Computed values

At the r²SCAN+U+rVV10 level, Cs3Co2(ClO4)Cl6 (space group Cmm2) shows a volume of 24.6 Å³ per atom.

At the GGA-PBE level, orthorhombic YRuB3 (space group Cmcm, #63) (without spin polarization) shows a shear modulus of 112 GPa and a Young's modulus of 263 GPa.

Experimentally, PtO2 (P-3m1) has a band gap of 1.8 eV (nanostructure, quoted from Jin et al.). At the vdW-DF3-opt2 level, alpha-PtO2 (space group P-3m1, #164) shows a theoretical band gap of 1.29 eV.

According to r²SCAN+rVV10, orthorhombic NbO2I (space group Ama2, #40) has a net moment of 0.00 μB per atom.

At the r²SCAN level, NaCo2Ge2 (space group I4/mmm) shows a density of 6.15 g/cm³, an energy above competing phases of 70 meV/atom, a cohesive energy of 3.71 eV/atom and a states at Fermi level of 0.54 per eV per atom.

According to r²SCAN, Li4ZnBeO4 (space group C2) has a net moment of 0.00 μB per atom.

According to r²SCAN, triclinic TiSi5O12 (space group P1, #1) has a net moment of 0.00 μB per atom.

According to r²SCAN, MnIr2Al4 (space group R-3m) has a largest atomic moment of 3.51 μB, a magnetisation of 0.37 T, a size of the spin polarisation at Fermi level of 29 % and a lead of parallel spins over the best other order of 9.9 meV per magnetic atom.

At the r²SCAN level, RbCr2NS2 (space group P4/mmm) shows a net moment of 0.00 μB per atom.

According to r²SCAN, tetragonal LiAl3P2S2 (space group P-4m2, #115) has a density of 2.20 g/cm³, an energy above competing phases of 22 meV/atom and a cohesive energy of 4.22 eV/atom.

In experiments on CaCN2 (R-3m), the density is 2.29 g/cm³ (given as specific gravity). At the r²SCAN level, rhombohedral CaCN2 (space group R-3m, #166) shows a density of 2.30 g/cm³ and a cohesive energy of 5.84 eV/atom.

When LaHfO2N (Pnma) is measured, the band gap is 3.35 eV. At the HSE06+D3 level, orthorhombic LaHfO2N (space group P212121, #19) shows a theoretical band gap of 3.82 eV.

According to the learned potential PET-OMATPES, at its own relaxed structure and not DFT's, Na2MnSO4F2 (space group P-1) has a volume in a learned potential, at its own relaxed structure of 12.47 Å³ per atom, a formation energy in a learned potential, at its own relaxed structures of -2.258 eV per atom and an energy above rivals in a learned potential, at its own relaxed structures of 5 meV per atom.

At the r²SCAN level, Na2RuOsO6 (space group P21/c) shows a net moment of 0.00 μB per atom.

At the HSE level, rhombohedral Bi2Sn5I10 (space group R-3m, #166) shows a theoretical band gap of 0.59 eV.

According to GGA-PBE, tetragonal K4TiSe4 (space group P-421c, #114) has an energy of formation of -1.24 eV per atom.